crystal	space group	case	experiment	theory	remark	calculated band gap [eV]
monoclinic HfSnS2Se2	P2/m	under biaxial strain of -1.5% in the (100) plane	-	PBE+D3(BJ)	-	0.00
cubic RePtNiGa intermetallic	F-43m	at the lattice parameters of MnPtNiGa	-	PBE	-	0.00
VMoC	P3m1	+1% biaxial strain in the (11-20) plane, other dimensions held	unstrained VMoC (hexagonal): band gap 0 eV (a metal, no gap)	optB88-vdW	-	0.00
rhombohedral ordered InSe0.5S0.5	R3m	under +1.12% shear between [1-100] and [0001]	-	r2SCAN+rVV10	-	0.86
tetragonal ordered GeHf0.5Zr0.5O3	P4/mmm	-	-	r2SCAN	-	1.62
orthorhombic metatelluric acid (H2TeO4)	P212121	-	-	HSE06@PBE	-	3.47
orthorhombic mercury indium selenide (HgIn2Se4)	Aem2	-	HgIn2Se4 (I-4): band gap 1.45 eV	HSE06@PBE	-	1.06
cubic Mn3SnC (manganese tin carbide)	Pm-3m	under biaxial strain of +2% in the (001) plane	unstrained Mn3SnC (Pm-3m): band gap 0 eV (a metal, no gap)	LAK	-	0.00
Ba2FeNbO6	P4/mmm	+3% biaxial strain in the (001) plane, other dimensions held	-	PBEsol	not the ground state	0.00
monoclinic ordered In0.5GaAl0.5O3	Cm	under biaxial strain of -0.75% in the (010) plane	-	HSE06@PBE	-	3.70
trigonal GaBNP	P3m1	-	-	GW (G0W0 from PBE)	-	1.33
cubic sodium bromide (NaBr)	Fm-3m	at the lattice parameters of AgBr	unstrained NaBr (rock-salt, Fm-3m): band gap 7.5 eV (approximate)	LDA	-	4.08